In2Al4N3As3 [P3m1] by GGA-PBEsol => C33 187.4 GPa, C44 26.74 GPa, νH 0.340, aggregate compressional wave velocity VP 5.382 km/s, speed of sound (shear waves, polycrystal) 2.650 km/s, θD from elastic constants 340.2 K
WHfSe3Te [P3m1] by HSE06 => electronic density of states near the Fermi level (within about 0.4 eV) 0.228 states/eV per atom
GaAlSSe2 [Cc], -3% biaxial strain in the (001) plane by PBE0-1/3 => frequency of the lowest Γ-point optical mode (negative values denote imaginary frequencies) 67.65 cm-1
In3GaS4 [R3m] by HSE06+D3(BJ) => calculated energy band gap 1.70 eV
Sc2NS [R3m] by r²SCAN => in-plane ρλ product 12.52 10⁻¹⁶ Ω m², product of resistivity and electron mean free path along the c direction 45.92 10⁻¹⁶ Ω m²
Nb10AgAu [C2/m] by r²SCAN (remark: without LO-TO splitting) => top zone-centre optical mode 223 cm-1
BaSbP [Cmmm], at 4.5 GPa by r2SCAN+rVV10 => calculated energy band gap 0.00 eV
Ga6AlSb7 [R3m] by HSE06 => calculated Eg (direct) 0.845 eV
Pt2S2SeTe [Pm] by rVV10 => formation energy per atom -0.38 eV atom⁻¹
Cd4TaNbN6 [C2] by HISS (remark: doubtful) => hole effective mass (harmonic mean over directions) 1.259 m0
ordered Hf0.5Zr1.5Zn [P4mm] by GGA-PBEsol => frequency of the lowest Γ-point optical mode (negative values denote imaginary frequencies) 75.14 cm-1
TaAu5 [C2/m] by LDA => V/N 16.8 Å^3/atom
ordered PbSe0.8Te0.2 [R3m] by HSE06 => calculated energy band gap 1.48 eV
VRh [P4/mmm] by AM05 => V/N 13.2 Å^3/atom; vs experiment: volume 13.58 Å³/atom (diffraction)
AuMn2Zn [I-4m2] by r²SCAN (remark: not the ground state) => V/N 15.4 Å^3/atom
Be2CdZnSe4 [R3m] by DD-r2SCANH => calculated Eg (direct) 2.947 eV